Computed values

With HSE06, we obtain for ordered Sn0.75Si0.25S0.25Se1.75 [#1] a calculated VBM–CBM gap of 2.50 eV.
Calculations on Cl substituting for Se in PbSnSeTe [R3m] (25% Cl) with LDA yield a calculated max. energy gap near EF of 0.256 eV and a calculated energy gap between occupied and unoccupied states of 0.000 eV.
Calculations on a gallium-for-zinc substitution (GaZn) in Mn2S4Zn [#141] (sublattice concentration 1/4) with PBEsol yield a lattice parameter along the a axis of 6.810 Å, a unit cell dimension c of 9.635 Å, a mean distance between the dopant and its 4 nearest neighbours of 2.294 Å and a ΔV_atom/V_atom of -0.030 %.
With PET-OMAD-S (machine-learned potential), we obtain for ordered In0.3Ga0.3Al0.4Sb [#6] a modulus of rigidity (Hill average) of 24.96 GPa, a Young's modulus (Voigt–Reuss–Hill average) of 63.62 GPa, a highest Γ-point phonon frequency of the simulation cell of 319.4 1/cm and a Ga3Al2Sb5–In3Al2Sb5 mixing energy (Cm endmembers as reference) of 2.765 meV/atom.
With PET-OMat-S (machine-learned potential), we obtain for GeNiRuSi [#4] an atomic volume of 13.0 Å³/atom.
With PBE, we obtain for β-trisilicon tetranitride(0001) surface [#176] (film 4.4 angstroms in thickness) an ionization potential (IP) of 5.82 eV.
With PBEsol, we obtain for a neutral O interstitial in Te11Se [P1] (36-atom cell) a maximum host-atom displacement of 0.426 Å.
Measurements on the (110) surface of GaP (F-43m) find an ionisation energy of 6.01 eV ((110) face). Calculations on cubic gallium(III) phosphide(110) surface (film 13.5 angstroms in thickness) with MS2 yield an ionization potential (IP) of 5.57 eV.